{"formula": "Fe3Rh", "sg": "#225", "measured": "Fe0.75Rh0.25 (alloy): saturation moment per atom = 2.39 μB (0 K)", "xc": "DFT-HSE06", "total magnetic moment per atom [μB per atom]": 2.44}
{"formula": "Co2Ni2Pd", "sg": "#12", "xc": "mTASK", "total magnetic moment per atom [μB per atom]": 1.17}
{"formula": "CrCu2Fe5", "sg": "#139", "xc": "PBEsol+SOC", "remark": "doubtful", "total magnetic moment per atom [μB per atom]": 0.80}
{"formula": "BiNTe2U2", "sg": "#115", "xc": "DFT-r2SCAN", "total magnetic moment per atom [μB per atom]": 0.91}
{"formula": "CaMn2P2", "sg": "#139", "case": "(001)-plane biaxial strain: +1%", "xc": "DFT-r2SCAN", "total magnetic moment per atom [μB per atom]": 0.56}
{"formula": "Ga3Mn4Nb", "sg": "#139", "xc": "DFT-r2SCAN", "total magnetic moment per atom [μB per atom]": 1.51}
{"formula": "InPtU", "sg": "#189", "case": "(10-10)-plane biaxial strain: +1.5%", "measured": "unstrained InPtU (Fe2P type, P-62m): saturation moment per atom = 0.0833 μB (polycrystal, 4.2 K, spontaneous moment)", "xc": "DFT-r2SCAN", "total magnetic moment per atom [μB per atom]": 0.83}
{"formula": "Co2HgRhSc4", "sg": "#166", "case": "(0001)-plane biaxial strain: +2.4%", "xc": "DFT-PBEsol", "total magnetic moment per atom [μB per atom]": 0.08}
{"formula": "Ge2Pu", "sg": "#15", "xc": "DFT (LDA)", "total magnetic moment per atom [μB per atom]": 0.00}
{"formula": "CoPt2Cu3", "sg": "Pmmm", "xc": "HSE12s", "total magnetic moment per atom [μB per atom]": 0.46}
{"formula": "Fe4IrNiSi2", "sg": "#115", "xc": "DFT-HSE06", "total magnetic moment per atom [μB per atom]": 1.41}
{"formula": "C4CrHfZr2", "sg": "#2", "case": "ordered, space group C2/m", "xc": "DFT-PBEsol", "total magnetic moment per atom [μB per atom]": 0.18}
{"formula": "C12H24MnN6O2S4", "sg": "#14", "case": "4 GPa", "xc": "r²SCAN+D3(BJ)", "total magnetic moment per atom [μB per atom]": 0.10}
{"formula": "CoFeRh8", "sg": "#65", "xc": "DFT-r2SCAN", "total magnetic moment per atom [μB per atom]": 0.69}
{"formula": "Au3C6KN6Ni", "sg": "#149", "xc": "DFT (LDA)", "total magnetic moment per atom [μB per atom]": 0.12}
{"formula": "CoFePt6", "sg": "#139", "xc": "rMS-RPBEl", "total magnetic moment per atom [μB per atom]": 0.83}
{"formula": "Pb2S8TiV", "sg": "#164", "case": "constrained to the TiVSn2S8 lattice", "xc": "rVV10", "total magnetic moment per atom [μB per atom]": 0.08}
{"formula": "CeRu2As2", "sg": "I4/mmm", "case": "+2% biaxial strain in the (001) plane", "measured": "unstrained CeRu2As2 (I4/mmm): saturation moment per atom = 0.234 μB (powder, in a saturating field, along c, 2 K, high-field magnetisation along the easy axis)", "xc": "DFT-r2SCAN", "total magnetic moment per atom [μB per atom]": 0.13}
{"formula": "CoMn4V4", "sg": "#139", "xc": "DFT-r2SCAN", "remark": "doubtful", "total magnetic moment per atom [μB per atom]": 0.63}
{"formula": "Cu3TiZr2", "sg": "#123", "xc": "HSEsol", "total magnetic moment per atom [μB per atom]": 0.49}
{"formula": "C14H8Fe2N6O4S4", "sg": "#2", "case": "2 GPa", "xc": "r²SCAN+D3(BJ)", "total magnetic moment per atom [μB per atom]": 0.05}
{"formula": "Fe2Hf3Ti", "sg": "#38", "case": "constrained to the Hf3TiRu2 lattice", "xc": "BLYP", "total magnetic moment per atom [μB per atom]": 0.22}
{"formula": "Co2Ni3Pt", "sg": "#156", "case": "(0001)-plane biaxial strain: -3.6%", "xc": "TASK", "total magnetic moment per atom [μB per atom]": 1.03}
{"formula": "Al2Co4MoTa", "sg": "#123", "case": "(001)-plane biaxial strain: +1.5%", "xc": "WC", "total magnetic moment per atom [μB per atom]": 0.54}
{"formula": "CrMg2N4Ta", "sg": "#10", "case": "[100] axis strained uniaxially by -1.5%", "xc": "DFT-PBEsol", "total magnetic moment per atom [μB per atom]": 0.00}
{"formula": "CoNiPt2", "sg": "#187", "xc": "WC", "total magnetic moment per atom [μB per atom]": 0.81}
{"formula": "La3Mn2O7", "sg": "#139", "xc": "mBEEF", "total magnetic moment per atom [μB per atom]": 0.75}
{"formula": "FeCo5Li2", "sg": "I4/mmm", "case": "-2.4% uniaxial strain along [100], other dimensions held", "xc": "DFT-r2SCAN", "total magnetic moment per atom [μB per atom]": 1.35}
{"formula": "Nb3WFe2", "sg": "P4/mmm", "case": "spins alternating (110) planes", "xc": "SCAN", "total magnetic moment per atom [μB per atom]": 0.00}
{"formula": "Bi2MnO6", "sg": "#162", "xc": "N12", "remark": "not the ground state", "total magnetic moment per atom [μB per atom]": 0.30}
{"formula": "Nb3Fe2Cu", "sg": "P4/mmm", "xc": "DFT (LDA)", "total magnetic moment per atom [μB per atom]": 0.27}
{"formula": "ErOCl", "sg": "P4/nmm", "xc": "DFT-HSE06", "total magnetic moment per atom [μB per atom]": 1.00}